DFT results

Crystal  Symmetry  System  Functional  Remark  Result  measured
half-Heusler BiCoZr  -  -  PET-MAD-S 1.6 (machine-learned potential)  -  average lattice thermal conductivity at 300 K 15.36 W/(m K); κl,avg (300 K, no isotope scattering) 15.62 W/(m K)  thermal conductivity = 8.9 W/(m K) (polycrystal, 295 K, less the electrons' part, laser flash)
AlN  F-43m  -  PET-OMat-S (machine-learned potential)  -  average lattice thermal conductivity at 300 K 271.8 W/(m K); κl,avg (300 K, no isotope scattering) 272.2 W/(m K)  AlN (P63mc): thermal conductivity = 285 W/(m K) (300 K)
InAl2N3  P-3m1  at 3 GPa  PET-MAD-S 1.6 (machine-learned potential)  -  average lattice thermal conductivity at 300 K 12.57 W/(m K); κ_lat ⊥ c at 300 K 12.85 W/(m K); lattice contribution to the c-axis thermal conductivity at 300 K 12.02 W/(m K); κl,avg (300 K, no isotope scattering) 12.59 W/(m K)  -
normal spinel SnMg₂O₄  -  -  r2SCAN meta-GGA  -  average lattice thermal conductivity at 300 K 28.80 W/(m K); κl,avg (300 K, no isotope scattering) 30.14 W/(m K)  -
orthorhombic ordered ZnTe₀.₅S₀.₅  #26  -  r2SCAN meta-GGA  -  average lattice thermal conductivity at 300 K 12.76 W/(m K); κl,avg (300 K, no isotope scattering) 13.56 W/(m K)  -
monoclinic ordered Mg₀.₇₅Zn₀.₂₅O  #12  +1.5% (100) biaxial strain  r2SCAN meta-GGA  -  average lattice thermal conductivity at 300 K 12.55 W/(m K); κl,avg (300 K, no isotope scattering) 12.95 W/(m K)  -
tetragonal AlGa₂BN₄  #111  +1.5% (001) biaxial strain  PET-OMAD-S (machine-learned potential)  -  average lattice thermal conductivity at 300 K 68.67 W/(m K); κ_lat ⊥ c at 300 K 74.80 W/(m K); lattice contribution to the c-axis thermal conductivity at 300 K 56.41 W/(m K); κl,avg (300 K, no isotope scattering) 73.82 W/(m K)  -
orthorhombic InGa₃PBi₃  #38  -  r2SCAN meta-GGA  doubtful; metallic, and in good metals electrons carry most of the heat; the lattice part leaves out scattering by electrons, so may be too high  average lattice thermal conductivity at 300 K 1.595 W/(m K); κl,avg (300 K, no isotope scattering) 1.599 W/(m K)  -
monoclinic Rb₂Te₅  #12  -  PET-OMat-S (machine-learned potential)  -  average lattice thermal conductivity at 300 K 0.399 W/(m K); κl,avg (300 K, no isotope scattering) 0.401 W/(m K)  -
orthorhombic ordered Ga₀.₅Al₀.₅N  #59  under 8 GPa  PET-MAD-S 1.6 (machine-learned potential)  -  average lattice thermal conductivity at 300 K 20.92 W/(m K); κl,avg (300 K, no isotope scattering) 21.06 W/(m K)  -
cubic ordered Ga₀.₇₅Al₀.₂₅N  #215  +1.6% (001) biaxial strain  PET-OMat-S (machine-learned potential)  -  average lattice thermal conductivity at 300 K 94.94 W/(m K); κ_lat ⊥ c at 300 K 95.72 W/(m K); lattice contribution to the c-axis thermal conductivity at 300 K 93.38 W/(m K); κl,avg (300 K, no isotope scattering) 102.5 W/(m K)  -
trigonal ordered Mg₀.₅Zn₀.₅O  #164  under 5 GPa  r2SCAN meta-GGA  -  average lattice thermal conductivity at 300 K 9.462 W/(m K); κ_lat ⊥ c at 300 K 11.31 W/(m K); lattice contribution to the c-axis thermal conductivity at 300 K 5.768 W/(m K); κl,avg (300 K, no isotope scattering) 9.728 W/(m K)  -
rhombohedral HfSe₂  #166  under 0.5 GPa  PET-OMat-S+D3(BJ) (machine-learned potential)  -  average lattice thermal conductivity at 300 K 7.010 W/(m K); κ_lat ⊥ c at 300 K 9.423 W/(m K); lattice contribution to the c-axis thermal conductivity at 300 K 2.184 W/(m K); κl,avg (300 K, no isotope scattering) 7.077 W/(m K)  -
scheelite-type MoBaO₄  -  -  PET-MAD-S 1.6 (machine-learned potential)  -  average lattice thermal conductivity at 300 K 2.487 W/(m K); κ_lat ⊥ c at 300 K 2.704 W/(m K); lattice contribution to the c-axis thermal conductivity at 300 K 2.054 W/(m K); κl,avg (300 K, no isotope scattering) 2.507 W/(m K)  -
hexagonal CaP  #189  -  PET-MAD-S 1.6 (machine-learned potential)  -  average lattice thermal conductivity at 300 K 7.688 W/(m K); κ_lat ⊥ c at 300 K 7.567 W/(m K); lattice contribution to the c-axis thermal conductivity at 300 K 7.931 W/(m K); κl,avg (300 K, no isotope scattering) 7.824 W/(m K)  -
tetragonal AlKTe₂  #140  -  PET-MAD-S 1.6 (machine-learned potential)  -  average lattice thermal conductivity at 300 K 1.909 W/(m K); κ_lat ⊥ c at 300 K 0.915 W/(m K); lattice contribution to the c-axis thermal conductivity at 300 K 3.899 W/(m K); κl,avg (300 K, no isotope scattering) 1.933 W/(m K)  -
theta-Al₂O₃  #12  -  PET-OMAD-S (machine-learned potential)  -  average lattice thermal conductivity at 300 K 34.67 W/(m K); κl,avg (300 K, no isotope scattering) 34.73 W/(m K)  Al2O3 (R-3c): thermal conductivity = 30 W/(m K) (300 K)
sphalerite ZnSe  -  -  r2SCAN meta-GGA  doubtful  average lattice thermal conductivity at 300 K 19.59 W/(m K); κl,avg (300 K, no isotope scattering) 20.80 W/(m K)  thermal conductivity = 19 W/(m K) (sphalerite)
fluorite-type SrCl₂  -  -  r2SCAN meta-GGA  -  average lattice thermal conductivity at 300 K 2.910 W/(m K); κl,avg (300 K, no isotope scattering) 2.933 W/(m K)  thermal conductivity = 2.3 W/(m K) (300 K)
rhombohedral B₂AsP  #160  (1,1) superlattice  PET-OMat-S (machine-learned potential)  -  average lattice thermal conductivity at 300 K 293.3 W/(m K); κ_lat ⊥ c at 300 K 328.8 W/(m K); lattice contribution to the c-axis thermal conductivity at 300 K 222.3 W/(m K); κl,avg (300 K, no isotope scattering) 310.7 W/(m K)  -
MgTe  Fm-3m  -  DFT (PBEsol)  -  average lattice thermal conductivity at 300 K 5.638 W/(m K); κl,avg (300 K, no isotope scattering) 5.758 W/(m K)  -
tetragonal ordered Cd₀.₅Zn₀.₅S  #115  -  r2SCAN meta-GGA  -  average lattice thermal conductivity at 300 K 14.05 W/(m K); κ_lat ⊥ c at 300 K 14.43 W/(m K); lattice contribution to the c-axis thermal conductivity at 300 K 13.30 W/(m K); κl,avg (300 K, no isotope scattering) 15.03 W/(m K)  -
cubic ordered Cd₀.₂₅Zn₀.₇₅Se  #215  -  r2SCAN meta-GGA  -  average lattice thermal conductivity at 300 K 8.617 W/(m K); κl,avg (300 K, no isotope scattering) 8.891 W/(m K)  -
cubic ordered Zn₀.₂₅Cd₀.₇₅O  #215  -  PET-MAD-S 1.6 (machine-learned potential)  -  average lattice thermal conductivity at 300 K 11.10 W/(m K); κl,avg (300 K, no isotope scattering) 11.52 W/(m K)  -
YVO4  I41/amd  -  r2SCAN meta-GGA  -  average lattice thermal conductivity at 300 K 9.334 W/(m K); κ_lat ⊥ c at 300 K 8.216 W/(m K); lattice contribution to the c-axis thermal conductivity at 300 K 11.57 W/(m K); κl,avg (300 K, no isotope scattering) 9.345 W/(m K)  thermal conductivity = 7 W/(m K) (single crystal, along a, undoped, approximate literature average), thermal conductivity = 8.9 W/(m K) (in the basal plane, 295 K, quasi-one-dimensional flash method), thermal conductivity = 9.5 W/(m K) (single crystal, along c, undoped, approximate literature average)
orthorhombic ordered Cd₀.₄Zn₀.₆S  #44  -  PET-OMAD-S (machine-learned potential)  -  average lattice thermal conductivity at 300 K 11.22 W/(m K); κl,avg (300 K, no isotope scattering) 11.81 W/(m K)  -
ScAl2N3  Immm  -  PET-OMat-S (machine-learned potential)  -  average lattice thermal conductivity at 300 K 11.57 W/(m K); κl,avg (300 K, no isotope scattering) 11.57 W/(m K)  -
Cd6Se5S  P31m  -  PET-OMat-S+D3(BJ) (machine-learned potential)  -  average lattice thermal conductivity at 300 K 5.385 W/(m K); κ_lat ⊥ c at 300 K 5.084 W/(m K); lattice contribution to the c-axis thermal conductivity at 300 K 5.987 W/(m K); κl,avg (300 K, no isotope scattering) 5.534 W/(m K)  -
NaLiS  P4/nmm  -  r2SCAN meta-GGA  -  average lattice thermal conductivity at 300 K 4.442 W/(m K); κ_lat ⊥ c at 300 K 4.621 W/(m K); lattice contribution to the c-axis thermal conductivity at 300 K 4.084 W/(m K); κl,avg (300 K, no isotope scattering) 4.529 W/(m K)  -
hexagonal NbNaO₂  #194  -  DFT (PBEsol)  -  average lattice thermal conductivity at 300 K 29.59 W/(m K); κ_lat ⊥ c at 300 K 40.49 W/(m K); lattice contribution to the c-axis thermal conductivity at 300 K 7.786 W/(m K); κl,avg (300 K, no isotope scattering) 29.60 W/(m K)  -
tetragonal Ti₂N₂O  #139  -  DFT (PBEsol)  doubtful: two programs disagree under PBEsol  average lattice thermal conductivity at 300 K 22.64 W/(m K); κ_lat ⊥ c at 300 K 23.17 W/(m K); κl,avg (300 K, no isotope scattering) 22.80 W/(m K)  -
InN  F-43m  -  PET-MAD-S 1.6+D3(BJ) (machine-learned potential)  -  average lattice thermal conductivity at 300 K 112.1 W/(m K); κl,avg (300 K, no isotope scattering) 113.3 W/(m K)  InN (P63mc): thermal conductivity = 1.2 W/(cm K)